Simulation summary

| Formula | Space group | Functional | Remark | Result | observed |
|---|---|---|---|---|---|
| UPt2AlSi | #129 | r2SCAN meta-GGA | - | E_f -0.98 eV per atom | - |
| cobaltic fluoride | #5 | r2SCAN+U | - | E_f -2.09 eV per atom | CoF3 (R-3c): formation enthalpy -2.101 eV/atom (298 K) |
| Fe2MnAl | #225 | r2SCAN meta-GGA | - | E_f -0.02 eV per atom | - |
| Na2RaSiO4 | #11 | r2SCAN meta-GGA | - | volume per atom 15.1 Å³/atom | - |
| KLa2NbO6 | #14 | r2SCAN meta-GGA | - | E_f -3.21 eV per atom | - |
| LuGa | #63 | r2SCAN meta-GGA | the magnetic order is undecided | largest atom-resolved magnetic moment 0.07 Bohr magnetons; magnetization 0.05 T; absolute value of the spin polarization at EF 25 %; min(E_non-FM) − EFM 3 meV per magnetic atom | - |
| ScRh4Al4Si4 | #139 | DFT (PBE) | - | ρ 5.85 g/cm³; formation energy with respect to competing phases 172 meV per atom; E_coh per atom 5.17 eV per atom; density of states at the Fermi energy 0.37 per eV per atom | - |
| Cr3F7 | P21/m | r2SCAN+U | - | largest atom-resolved magnetic moment 2.92 Bohr magnetons; magnetization 0.00 T; min(E_non-FM) − EFM -61 meV per magnetic atom | - |
| KLiS2O7 | P1 | r2SCAN meta-GGA | - | ρ 2.19 g/cm³; formation energy with respect to competing phases 33 meV per atom; E_coh per atom 4.30 eV per atom | - |
| RbLiO | #62 | r2SCAN+rVV10 | - | volume per atom 16.5 Å³/atom | volume 17.11 Å³/atom (diffraction) |
| RbGdTeS | #59 | r2SCAN+rVV10 | - | ρ 4.99 g/cm³; formation energy with respect to competing phases 10 meV per atom; E_coh per atom 4.55 eV per atom | - |
| Mn4CrS5 | #36 | r2SCAN+rVV10 | - | magnetic moment 0.00 Bohr magnetons per atom | - |